{"formula": "Sr4BiSe2I", "sg": "I4/mmm", "xc": "HSEsol", "computed Eg^dir [eV]": 1.51, "density [g/cm^3]": 5.13, "energy relative to the most stable decomposition products [meV atom⁻¹]": 78}
{"formula": "Ca4Sc7HfZr4AsS23", "sg": "P1", "xc": "r2SCAN+rVV10", "ΔEf [eV/atom]": -2.09}
{"formula": "Li2ZnZr2N4", "sg": "Pm", "xc": "HSE06", "mean atomic volume [Å3/atom]": 11.0}
{"formula": "(As4S5)(S8)3", "sg": "P1", "xc": "HSE06", "computed band-gap energy [eV]": 3.13}
{"formula": "Cs24Sn7As2Te23", "sg": "P1", "case": "(1-11) surface", "xc": "r2SCAN", "specific surface energy [J/m²]": 0.19}
{"formula": "Ba2Sr2Cu2MgScO5TeSeF", "sg": "Pmma", "xc": "HSE06+D3", "total magnetic moment per atom [Bohr magnetons per atom]": 0.00}
{"formula": "Ti3O2", "sg": "R-3m", "xc": "r2SCAN", "total magnetic moment per atom [Bohr magnetons per atom]": 0.00}
{"formula": "HfGe", "sg": "Pnma", "case": "(001) surface", "xc": "the study of adsorption in HSE06 (starting from r2SCAN's structures)", "Ead of H using HSE06 [eV]": -0.02, "Ead of N using HSE06 [eV]": -0.60, "ΔΔE_ads(H − N) from HSE06 hybrid DFT [eV]": 0.57}
{"formula": "ferroelectric lithium niobate", "sg": "R3c", "xc": "derived from the study of a defect (r2SCAN, against HSE06's band edges), and from the study of self-trapping (r2SCAN, with the carrier's self-interaction removed)", "ΔE for replacing h⁺ with H⁺ [eV]": -1.89}
{"formula": "CuBe3AlO5", "sg": "R-3m", "xc": "r2SCAN+U", "density [g/cm^3]": 4.10, "energy relative to the most stable decomposition products [meV atom⁻¹]": 5}
{"formula": "TbMg2 Laves phase", "xc": "r2SCAN", "mean atomic volume [Å3/atom]": 26.0, "experiment": "volume = 26.26 Å³/atom (diffraction)"}
{"formula": "CsMg4SbTe3", "sg": "P-3m1", "xc": "HSE06", "computed Eg^dir [eV]": 1.71, "computed band gap including spin-orbit coupling [eV]": 1.50}
{"formula": "BeB12H10", "sg": "C2/c", "xc": "r2SCAN+rVV10", "self-trapping energy EST of a hole [eV]": 0.20, "position of the hole polaron level relative to the valence band edge [eV]": 0.43}
{"formula": "TlCuMg17Cd5S24", "sg": "P1", "xc": "r2SCANh", "computed band-gap energy [eV]": 1.71}
{"formula": "ErTa7O19", "sg": "P-6c2", "xc": "r2SCAN", "bulk elastic modulus [GPa]": 202}
{"formula": "ScInF4", "sg": "Cmcm", "xc": "r2SCAN", "electronic contribution to the dielectric constant from r2SCAN": 2.99}
{"formula": "Zn2NCl", "sg": "P-3m1", "xc": "r2SCAN+D4", "mean atomic volume [Å3/atom]": 15.9}
{"formula": "Ta2NbCo3Si3", "sg": "Pnma", "case": "(111) surface, no spin", "xc": "r2SCAN", "specific surface energy [J/m²]": 3.00}
{"formula": "In4Se5S", "sg": "I-4m2", "xc": "r2SCAN", "mean atomic volume [Å3/atom]": 26.9}
{"formula": "GdInO3", "sg": "P63cm", "xc": "r2SCAN", "bulk elastic modulus [GPa]": 154}
{"formula": "BiSbClF7", "sg": "P-1", "xc": "derived from HSE06, and from the study of self-trapping (r2SCAN+rVV10, with the carrier's self-interaction removed), with any spin-orbit correction", "computed band gap (including any spin-orbit correction) minus the self-trapped electron level depth [eV]": 1.34}
{"formula": "ZrCuSiAs-type LaZnAsO", "sg": "P4/nmm", "xc": "evGW0 from r2SCAN", "minimum direct band gap (evGW0) [eV]": 1.77, "experiment": "band gap = 1.5 eV (tetragonal ZrCuSiAs-type, quoted from earlier work)"}
{"formula": "K2MoSi3O9", "sg": "P-1", "xc": "r2SCAN+U", "mean atomic volume [Å3/atom]": 13.7}
{"formula": "Ba10As2Se7", "sg": "P21/c", "xc": "r2SCAN", "bulk elastic modulus [GPa]": 34}
{"formula": "CuAgAl(110)", "sg": "P4/nmm", "xc": "r2SCAN", "work function [eV]": 4.40}
{"formula": "KBa2PCl2", "sg": "P63/mmc", "xc": "r2SCAN+rVV10", "density [g/cm^3]": 3.38, "energy relative to the most stable decomposition products [meV atom⁻¹]": 25, "E_coh [eV/atom]": 3.99}
{"formula": "Mo3B(010)", "sg": "Cmcm", "xc": "RPBE", "hydrogen adsorption energy calculated with the RPBE functional [eV]": -0.95}
{"formula": "ordered Ga0.5Al0.5N", "sg": "Pmc21", "xc": "a search for surface states (r2SCAN)", "computed extent of unoccupied surface states into the band gap [eV]": 0.52, "computed extent of occupied surface states into the band gap [eV]": 0.24, "computed total in-gap energy width of surface states [eV]": 0.76}
{"formula": "LiCrV4O12", "sg": "C2/c", "xc": "r2SCAN+U", "remark": "the magnetic order is undecided", "maximum local magnetic moment [μB]": 2.36, "saturation magnetization [T]": 0.18, "E(lowest non-FM order) − E(FM) [meV per magnetic atom]": 0.0}
{"formula": "LiIrIn2", "sg": "Fm-3m", "case": "(331) surface", "xc": "r2SCAN+rVV10", "specific surface energy [J/m²]": 1.20}
{"formula": "fcc thorium(100)", "xc": "r2SCAN", "work function [eV]": 3.43, "experiment": "Th (Fm-3m): work function = 3.38 eV (thermionic emission)"}
{"formula": "Si7C", "sg": "P-43m", "xc": "r2SCAN", "mean atomic volume [Å3/atom]": 17.3}